{"formula": "Zr6MnSnPb", "sg": "P-6, no. 174", "xc": "PBEsol", "density of states within about 0.4 eV of the Fermi level [states/eV per atom]": 1.033, "shear modulus (Hill average) [GPa]": 40.63, "Young's modulus (Hill average) [GPa]": 108.6, "highest zone-centre vibration of the computed cell [cm⁻¹]": 207.4, "energy of mixing from Zr6MnSn2 and Zr6MnPb2 in the P-62m structure [meV/atom]": -0.242, "Poisson's ratio (Hill average)": 0.337}
{"formula": "LaIr2Ga2", "sg": "I4/mmm, no. 139", "case": "neutral point defect V_Ga, 25-atom simulation cell", "xc": "r2SCAN+SOC", "density of states within about 0.4 eV of the Fermi level [states/eV per atom]": 0.513}
{"formula": "Y3Cu7Zn2", "sg": "C2/m", "case": "neutral Cu vacancy (6-fold site), 36-atom cell", "xc": "r2SCAN", "density of states within about 0.4 eV of the Fermi level [states/eV per atom]": 0.546}
{"formula": "HfTiN", "sg": "P3m1, no. 156", "case": "point defect O_N, substituted fraction x = 1/9", "xc": "HSE06", "density of states within about 0.4 eV of the Fermi level [states/eV per atom]": 0.499}
{"formula": "Fe3Pt4Ni", "sg": "Pmma", "case": "Mn substituting for Fe (site 2 of 3), 1 in 12", "xc": "r2SCAN+rVV10", "remark": "doubtful: the cells may differ in a second way, such as a distortion that only some of them made, so their differences needn't come from the stated change", "density of states within about 0.4 eV of the Fermi level [states/eV per atom]": 0.613}
{"formula": "vanadium aluminium carbide MAX phase", "sg": "P6_3/mmc, no. 194", "case": "point defect Hf_V, substituted fraction x = 1/16", "xc": "mBEEF", "density of states within about 0.4 eV of the Fermi level [states/eV per atom]": 0.534}
{"formula": "Ba3Ge2Si2", "sg": "Immm, no. 71", "xc": "optB88-vdW", "density of states within about 0.4 eV of the Fermi level [states/eV per atom]": 0.539}
{"formula": "HfZr4MoN6", "sg": "Pm, no. 6", "case": "neutral point defect V_N (next to 1 Hf and 5 Zr), 24-atom simulation cell", "xc": "PBEsol", "density of states within about 0.4 eV of the Fermi level [states/eV per atom]": 0.396}
{"formula": "MnNiN2", "sg": "I-42d, no. 122", "xc": "HSE12", "density of states within about 0.4 eV of the Fermi level [states/eV per atom]": 0.460}
{"formula": "BaPd6Sb4", "sg": "P-6m2", "case": "Bi substituting for Sb (9-fold site), 1 in 12", "xc": "r2SCAN", "density of states within about 0.4 eV of the Fermi level [states/eV per atom]": 0.467}
{"formula": "Y3PSb2", "sg": "C2/m, no. 12", "xc": "r2SCAN", "density of states within about 0.4 eV of the Fermi level [states/eV per atom]": 0.143}
{"formula": "Hf2CoAl3", "sg": "P63/mmc", "case": "neutral B interstitial, 36-atom cell", "xc": "r2SCAN", "density of states within about 0.4 eV of the Fermi level [states/eV per atom]": 0.562, "spin polarisation near the Fermi level [%]": 4.11, "net spin moment of the cell [μB]": 8.836, "largest spin moment on one atom [μB]": 1.211}
{"formula": "Pt4Cu3Al", "sg": "C2/m, no. 12", "xc": "r2SCAN+rVV10", "density of states within about 0.4 eV of the Fermi level [states/eV per atom]": 0.412}
{"formula": "IrWO5", "sg": "Amm2, no. 38", "case": "point defect N_O (next to 2 W), x_N = 10%", "xc": "v2-sregTM", "density of states within about 0.4 eV of the Fermi level [states/eV per atom]": 0.205}
{"formula": "Hf4Ti2SiGe3", "sg": "Cm, no. 8", "xc": "HSE06", "density of states within about 0.4 eV of the Fermi level [states/eV per atom]": 0.420, "energy of mixing from Hf2TiSi2 and Hf2TiGe2 in the C2/m structure [meV/atom]": -15.05}
{"formula": "Zr5Te4", "sg": "I4/m, no. 87", "case": "point defect Sb_Zr (12-fold site), substituted fraction x = 1/15", "xc": "PBEsol", "density of states within about 0.4 eV of the Fermi level [states/eV per atom]": 0.566}
{"formula": "MoCu3Te4", "sg": "P-43m, no. 215", "case": "point defect Se_Te, substituted fraction x = 1/16", "xc": "r2SCAN+SOC", "density of states within about 0.4 eV of the Fermi level [states/eV per atom]": 0.706}
{"formula": "Ti2Ni2Al", "sg": "P4/mbm", "xc": "LDA", "density of states within about 0.4 eV of the Fermi level [states/eV per atom]": 0.702}
{"formula": "hexagonal silver nickel oxide", "sg": "P6_3/mmc, no. 194", "observed": "AgNiO2 (2H hexagonal, charge-ordered sqrt3 x sqrt3 cell, P6322): ordered moment 1.522 μB (for Ni, 4 K, neutron powder diffraction)", "xc": "r2SCAN", "density of states within about 0.4 eV of the Fermi level [states/eV per atom]": 0.398, "spin polarisation near the Fermi level [%]": 99.57, "largest spin moment on one atom [μB]": 1.001}
{"formula": "TaMn3Ni12", "sg": "P4/mmm, no. 123", "case": "point defect Fe_Ni (site 3 of 5), x_Fe = 8.33%", "xc": "OFR2", "density of states within about 0.4 eV of the Fermi level [states/eV per atom]": 0.830, "spin polarisation near the Fermi level [%]": 5.71, "net spin moment of the cell [μB]": 16, "largest spin moment on one atom [μB]": 3.462}
{"formula": "Ti3V3Pt2", "sg": "R32", "xc": "r2SCAN-L", "density of states within about 0.4 eV of the Fermi level [states/eV per atom]": 0.904}
{"formula": "Sr2AgCu3P4", "sg": "P-4m2, no. 115", "case": "neutral point defect Ag_i, 30-atom simulation cell", "xc": "r2SCAN", "density of states within about 0.4 eV of the Fermi level [states/eV per atom]": 0.309}
{"formula": "Ca2RuIrSn4", "sg": "Amm2", "case": "Sr substituting for Ca (next to 3 Ir and 10 Sn), 1 in 8", "xc": "PBEsol", "density of states within about 0.4 eV of the Fermi level [states/eV per atom]": 0.469}
{"formula": "HfAgGe2", "sg": "P4/nmm", "case": "Sn substituting for Ge (next to 4 Ge and 4 Hf), 1 in 16", "xc": "BEEF-vdW", "density of states within about 0.4 eV of the Fermi level [states/eV per atom]": 0.399}
{"formula": "TaMoN", "sg": "P4/nmm, no. 129", "case": "point defect Cd_Ta, substituted fraction x = 1/8", "xc": "r2SCAN+SOC", "density of states within about 0.4 eV of the Fermi level [states/eV per atom]": 0.260}
{"formula": "RhAuCuZn", "sg": "F-43m, no. 216", "case": "neutral point defect Au_Cu, 32-atom simulation cell", "xc": "r2SCAN", "density of states within about 0.4 eV of the Fermi level [states/eV per atom]": 0.286}
{"formula": "Pt3NiSe8", "sg": "R-3m, no. 166", "case": "point defect P_Se (next to 3 Pt), substituted fraction x = 1/32", "xc": "optB86b-vdW", "density of states within about 0.4 eV of the Fermi level [states/eV per atom]": 0.294}
{"formula": "In5Al", "sg": "Cmmm", "case": "neutral In vacancy (site 2 of 3), 36-atom cell", "xc": "PBEsol", "density of states within about 0.4 eV of the Fermi level [states/eV per atom]": 0.462}
{"formula": "Y3In4", "sg": "R-3, no. 148", "xc": "r2SCAN+SOC", "density of states within about 0.4 eV of the Fermi level [states/eV per atom]": 0.604}
{"formula": "Laves phase RbBi2", "case": "neutral point defect V_Rb, 24-atom simulation cell", "xc": "r2SCAN", "remark": "doubtful: the k-mesh, or the interpolation on it, may be too coarse", "density of states within about 0.4 eV of the Fermi level [states/eV per atom]": 0.276}
{"formula": "Cu2InSe2S", "sg": "Cc, no. 9", "case": "neutral point defect V_Se (next to 3 Cu and 1 In), 36-atom simulation cell", "xc": "PBEsol", "density of states within about 0.4 eV of the Fermi level [states/eV per atom]": 0.400}
{"formula": "TaPbSe2", "sg": "Cmcm, no. 63", "xc": "r2SCAN", "density of states within about 0.4 eV of the Fermi level [states/eV per atom]": 0.398}